Calculated properties

| formula | symmetry | case | method | result | experimental value |
|---|---|---|---|---|---|
| Y2VO5 | C2/c | nitrogen dopant on an oxygen site (site 2 of 5), 1 out of 20 | HSE06 | a 14.99 angstrom; b 6.848 angstrom; lattice parameter c 10.33 angstrom; d_avg (doped site to nearest atom) 1.644 angstrom; change in average atomic volume -0.162 % | - |
| PdAu | C2/m | - | r2SCAN | a 9.423 angstrom; b 2.854 angstrom; lattice parameter c 4.895 angstrom | - |
| Hf4TaSe10 | P-1 | niobium dopant on a hafnium site (site 1 of 2), 1 out of 8 | r2SCAN+D3(BJ) | a 3.662 angstrom; b 8.884 angstrom; lattice parameter c 11.52 angstrom; mean distance between the dopant and its 6 nearest neighbours 2.626 angstrom; change in average atomic volume -1.603 % | - |
| Zr3Pd3Zn2Al | Cm | - | r2SCAN | a 7.127 angstrom; b 12.55 angstrom; lattice parameter c 3.497 angstrom | - |
| Sr2Au3AgGa4 | C222 | copper dopant on a gold site (5-fold site), 1 out of 9 | r2SCAN | a 6.279 angstrom; b 6.315 angstrom; lattice parameter c 10.66 angstrom; mean distance between the dopant and its 5 nearest neighbours 2.480 angstrom; change in average atomic volume -1.194 % | - |
| Ti2MnF9 | P-3m1 | zirconium dopant on a titanium site, Zr doping level: 25% | r2SCAN | a 5.676 angstrom; lattice parameter c 6.882 angstrom; mean distance between the dopant and its 6 nearest neighbours 2.015 angstrom; change in average atomic volume 4.293 % | - |
| CoCuIn3 | P3m1 | tin dopant on an indium site (next to 3 Co and 3 Cu), 1 out of 18 | r2SCAN | a 4.424 angstrom; lattice parameter c 5.336 angstrom; mean distance between the dopant and its 6 nearest neighbours 2.636 angstrom; change in average atomic volume 0.070 % | - |
| Ni3In | Pm-3m | tungsten dopant on an indium site, 1 out of 8 | r2SCAN | a 3.681 angstrom; mean distance between the dopant and its 12 nearest neighbours 2.532 angstrom; change in average atomic volume -1.401 % | - |
| Nb3Mo5 | Im-3m | Sn substituting for Nb, 1 in 12 | r2SCAN | a 6.412 angstrom; mean distance between the dopant and its 8 nearest neighbours 2.827 angstrom; change in average atomic volume 0.518 % | - |
| HgB2C8N8 | P-3m1 | - | HSE06+D3 | a 7.830 angstrom; lattice parameter c 5.966 angstrom; density ρ 2.256 g/cm^3; average nearest-neighbor distance ⟨dNN⟩ 1.259 angstrom; mean spacing of neighbouring layers 5.966 angstrom | a = 7.817, c = 6.017 Å |
| NbAsO5 | P4/n | tantalum dopant on a niobium site, 1 out of 8 | r2SCAN | a 6.575 angstrom; lattice parameter c 4.067 angstrom; mean distance between the dopant and its 5 nearest neighbours 1.948 angstrom; change in average atomic volume -0.195 % | - |
| Co5Al4Ge | P4/mmm | nickel dopant on a cobalt site (site 2 of 3), 1 out of 20 | PBEsol | a 2.836 angstrom; lattice parameter c 14.16 angstrom; mean distance between the dopant and its 8 nearest neighbours 2.462 angstrom; change in average atomic volume 0.276 % | - |